DFT results

Crystal	Space group	Case	Theory	Result	measured
SnNbSe2Te2	P-6m2, #187	under 3 GPa	PBE+D3(BJ)	lattice parameter along the a axis 3.661 angstrom; lattice parameter c 12.21 angstrom; volumetric mass density 7.319 g/cm³; mean nearest-neighbour (NN) spacing 2.759 angstrom	-
NbHf3C4	Pm-3m, #221	under 4 GPa	DFT (PBE)	lattice parameter along the a axis 4.578 angstrom; volumetric mass density 11.71 g/cm³; mean nearest-neighbour (NN) spacing 2.289 angstrom; smallest first-neighbour distance of niobium 2.289 angstrom; maximum first-shell bond length around niobium 2.289 angstrom; (V − V_0)/V_0 -1.504 %	-
HfGeO4	Cmmm, #65	-1.6% (010) biaxial strain	DFT (PBEsol)	lattice parameter along the a axis 6.395 angstrom; b-axis length 6.649 angstrom; lattice parameter c 2.995 angstrom; volumetric mass density 8.219 g/cm³; mean nearest-neighbour (NN) spacing 1.908 angstrom; smallest first-neighbour distance of germanium 1.852 angstrom	-
Ca3PCl3 perovskite	-	-	DFT (PBE)	lattice parameter along the a axis 5.713 angstrom; volumetric mass density 2.293 g/cm³; mean nearest-neighbour (NN) spacing 2.857 angstrom	a = 5.683 Å (Mg3NF3 type, powder, X-ray diffraction)
Cd3ZnTe2Se2	Amm2	-	DFT (r2SCAN)	lattice parameter along the a axis 4.395 angstrom; b-axis length 8.865 angstrom; lattice parameter c 12.45 angstrom; volumetric mass density 5.587 g/cm³; mean nearest-neighbour (NN) spacing 2.630 angstrom; smallest first-neighbour distance of cadmium 2.648 angstrom	-
InCuF4	Cmmm, #65	-	DFT (PBEsol)	lattice parameter along the a axis 6.805 angstrom; b-axis length 7.239 angstrom; lattice parameter c 3.340 angstrom; volumetric mass density 5.134 g/cm³; mean nearest-neighbour (NN) spacing 2.117 angstrom	-
ZnO	-	+1% [11-20] uniaxial strain	DFT (PBEsol)	lattice parameter along the a axis 3.235 angstrom; lattice parameter c 5.211 angstrom; volumetric mass density 5.684 g/cm³; mean nearest-neighbour (NN) spacing 1.975 angstrom; smallest first-neighbour distance of oxygen 1.975 angstrom; maximum first-shell bond length around oxygen 1.982 angstrom	unstrained ZnO (P63mc): a = 3.252, c = 5.203 Å; unstrained ZnO (wurtzite, P63mc): density = 5.7 g/cm³ (300 K)
Bi2SbTe3	P3m1, #156	-	PBE+D3(BJ)	lattice parameter along the a axis 4.381 angstrom; lattice parameter c 23.69 angstrom; volumetric mass density 7.780 g/cm³; mean nearest-neighbour (NN) spacing 3.075 angstrom; smallest first-neighbour distance of tellurium 3.016 angstrom; maximum first-shell bond length around tellurium 3.419 angstrom	-
Hf3V3Al6C10	P-3m1	-	DFT (PBEsol)	lattice parameter along the a axis 3.255 angstrom; lattice parameter c 25.91 angstrom; volumetric mass density 6.778 g/cm³; mean nearest-neighbour (NN) spacing 2.062 angstrom; smallest first-neighbour distance of hafnium 2.260 angstrom; maximum first-shell bond length around hafnium 2.400 angstrom	-
Ag2CrSnO5	P1	-	PBE+U	lattice parameter along the a axis 5.696 angstrom; b-axis length 6.733 angstrom; lattice parameter c 7.018 angstrom	-
Sn2SeTe	Cm, #8	-1.5% [001] uniaxial strain	DFT (PBEsol)	lattice parameter along the a axis 13.76 angstrom; b-axis length 6.134 angstrom; lattice parameter c 8.515 angstrom; volumetric mass density 6.475 g/cm³; mean nearest-neighbour (NN) spacing 2.986 angstrom; smallest first-neighbour distance of tellurium 3.068 angstrom	-
InCu2Ag3	P-6m2, #187	-	DFT (PBE)	lattice parameter along the a axis 2.966 angstrom; lattice parameter c 13.41 angstrom; volumetric mass density 9.195 g/cm³; mean nearest-neighbour (NN) spacing 2.768 angstrom; smallest first-neighbour distance of indium 2.786 angstrom; maximum first-shell bond length around indium 2.966 angstrom	-
B27 TiSi	-	-	DFT (PBEsol)	lattice parameter along the a axis 6.455 angstrom; b-axis length 3.622 angstrom; lattice parameter c 4.963 angstrom; volumetric mass density 4.348 g/cm³; mean nearest-neighbour (NN) spacing 2.468 angstrom	a = 6.55, b = 3.64, c = 4.99 Å (published cell of synthetic TiSi, on the paper's own axes), density = 4.24 g/cm³ (yeite, FeB type, single crystal, calculated from EBSD cell and empirical formula)
beta-Sn3N4	P63/m	-	DFT (PBE)	lattice parameter along the a axis 8.939 angstrom; lattice parameter c 3.471 angstrom; volumetric mass density 5.698 g/cm³; mean nearest-neighbour (NN) spacing 2.051 angstrom; smallest first-neighbour distance of nitrogen 2.048 angstrom; maximum first-shell bond length around nitrogen 2.078 angstrom	Sn3N4 (γ, spinel, Fd-3m): density = 7.42 g/cm³
Ga3B3N5As	P3m1, #156	-0.8% (0001) biaxial strain	PBE+D3(BJ)	lattice parameter along the a axis 2.779 angstrom; lattice parameter c 17.59 angstrom; volumetric mass density 5.458 g/cm³; mean nearest-neighbour (NN) spacing 1.746 angstrom; smallest first-neighbour distance of arsenic 2.449 angstrom; maximum first-shell bond length around arsenic 2.449 angstrom	-
Mo3HfN4	P2/m, #10	-2% (001) biaxial strain	DFT (PBE)	lattice parameter along the a axis 4.902 angstrom; b-axis length 2.868 angstrom; lattice parameter c 5.804 angstrom; volumetric mass density 10.63 g/cm³; mean nearest-neighbour (NN) spacing 2.177 angstrom; smallest first-neighbour distance of molybdenum 2.157 angstrom	-